Calculated properties

We ran HSEsol on a (0001)-oriented surface of A-type Y2O3 (11.6 Å slab) and found that its calculated smallest valence-to-conduction band gap at the same k-point is 5.656 eV. In experiments on bulk Y2O3 (Ia-3), the band gap is 5.8 eV.

We ran PBEsol on sulfur incorporated on the arsenic sublattice (SAs) in Al5P4As (R3m, rhombohedral) (sublattice concentration 1/4) (remark: doubtful: it includes the strain energy of another functional's geometry) and found that its substitution energy is -0.3 eV.

When Li3PS4 (I-42m, tetragonal) is calculated with LDA (remark: doubtful: it includes the strain energy of another functional's geometry), the formation energy from the elements is -1.1 eV atom⁻¹.

When a neutral iron-site vacancy (VFe) in half-Heusler FeTaSb (F-43m, cubic) (supercell size: 24 atoms) is calculated with r²SCAN, the total spin moment m_s of the cell is 2 μB and the largest local spin magnetic moment μ_spin is 0.470 μB.

We ran PBE on antiferrodistortive TiSrO3 and found that its calculated electronic band gap is 2.0 eV. When it is measured, the band gap is 3.22 eV (perovskite, single crystal, 8 K, photoluminescence).

When neutral hydrogen at an interstitial site (H_i) in MoB4 (Immm, orthorhombic) (supercell size: 40 atoms) is calculated with revPBE, the density of states N(E) averaged over approximately E_F ± 0.4 eV is 0.110 states/eV per atom.

When 3R-NbS2 is calculated with r2SCAN+D3(BJ), the density of states N(E) averaged over approximately E_F ± 0.2 eV is 0.924 states/eV per atom and the Fermi velocity averaged over the Fermi surface is 2.180 10⁵ m/s.

When V3TiO8 (Cmmm, orthorhombic) is calculated with r²SCAN, the density of states N(E) averaged over approximately E_F ± 0.4 eV is 0.444 states/eV per atom, the spin polarisation near the Fermi level is 99.83 % and the largest local spin magnetic moment μ_spin is 0.883 μB.